We ran GGA-PBE on a neutral Te-on-Se antisite in a sheet of WSeTe (36-atom cell) (remark: doubtful) and found that its ionisation energy is 5.20 eV. We ran HSE06@PBE on the (11-20) surface of PbSnSSe (R3m) (4.2 Å film) and found that its ionisation energy is 5.08 eV. We ran HSE06@PBE on the (10-10) surface of wurtzite ZnO (P63mc) (5.7 Å film) and found that its ionisation energy is 7.40 eV. In the lab, the (10-10) surface of ZnO (P63mc) shows an ionisation energy of 7.82 eV ((10-10) face). When the (001) surface of barium carbonate (Pnma) (4.4 Å thin film) is calculated with HSE06@PBE, the ionisation energy is 5.87 eV. When a sheet of SnGeSe4 (C2/m) (2 layers) is calculated with PBE+D3(BJ), the ionisation energy is 5.71 eV. We ran GGA-PBE on the (11-20) surface of ZnInAlO4 (R3m) (6.6 Å thin film) and found that its ionisation energy is 6.23 eV. When the (010) surface of ordered Hf0.5Zr0.5O2 (Pc) (5.0 Å thin film) is calculated with HSE06@PBE, the ionisation energy is 8.41 eV. We ran HSE06 on a 2D form of CdI2-type magnesium dibromide (1-layer) and found that its ionisation energy is 8.18 eV. We ran HSE06@PBE on a 2D form of ordered W0.5Mo0.5O3 (Pm) (1-layer) (remark: doubtful) and found that its ionisation energy is 9.31 eV. We ran GGA-PBE on the (110) surface of NaCl-type barium monosulfide (13.7 Å thin film) and found that its ionisation energy is 3.85 eV. In the lab, BaS (cubic, Fm-3m) shows an ionisation energy of 4.9 eV (298 K, photoelectric threshold). When the (010) surface of CaC2-II (C2/c) (6.1 Å film) is calculated with PBE0@PBE, the ionisation energy is 6.21 eV. We ran GGA-PBE on the (010) surface of Li2AgCl3 (Immm) (10.5 Å thin film) and found that its ionisation energy is 5.63 eV. When a 2D form of MoSeTe is calculated with GGA-PBEsol (remark: doubtful), the ionisation energy is 5.20 eV. We ran HSE06@PBE on the (100) surface of SnCd2F6 (I4/mmm) (5.9 Å thin film) and found that its ionisation energy is 6.66 eV. When the (10-10) surface of wurtzite aluminum monophosphide (P63mc) (10.1 Å thin film) is calculated with PBE0@PBE, the ionisation energy is 6.53 eV. We ran GGA-PBE on a 2D form of boron nitride (P-6m2) (2L) (remark: doubtful) and found that its ionisation energy is 5.86 eV.